* ordered K0.4Li0.6I (space group C2/m, No. 12): DFT (PBEsol) calculated largest spacing between adjacent energy levels near the Fermi level 3.868 eV, calculated energy gap between occupied and unoccupied states 3.868 eV
* NbVB (space group I4/mmm, No. 139): PET-OMat-S (machine-learned potential) Hill shear modulus 123.3 GPa, Young's modulus (Voigt–Reuss–Hill average) 313.7 GPa, elastic stiffness coefficient c11 334.4 GPa, elastic stiffness coefficient c12 256.1 GPa, elastic stiffness coefficient c13 99.46 GPa, elastic stiffness coefficient c33 482.6 GPa
* AlB2-type CrB2 (space group P6/mmm): rMS-RPBEl D(E) averaged from about 0.4 eV below to about 0.4 eV above EF 0.439 states/eV per atom, spin polarization P close to the Fermi level 56.70 %, largest atomic spin magnetic moment 1.975 μB; vs expt.: ordered moment 0.5 μB (for Cr, in a cycloidal order, by neutron scattering, on a very thin sample)
* LaRhNiSi2 (space group P4/nmm), (100) surface, 6.1 Å film: DFT (PBEsol) surface energy per unit area 1.79 J/m^2
* ordered Mg0.4Cd0.6S(100) (space group I-4m2, No. 119), 6.1 Å film: PET-OMat-S (machine-learned potential) surface energy per unit area 0.46 J/m^2
* RuIr (space group Pmma), (001) surface, 14.1 Å film: r2SCAN meta-GGA D(E) averaged from about 0.2 eV below to about 0.2 eV above EF 0.998 states/eV per atom
* Ta8Pd (space group I4/mmm, No. 139): EAM (force field) bulk modulus B 183 GPa
* WMoVSe6, neutral Se monovacancy (next to 1 V and 2 W) in a sheet, 27-atom cell, from the pure elements: BEEF-vdW (remark: doubtful: it includes the strain energy of another functional's geometry) ΔEf 2.61 eV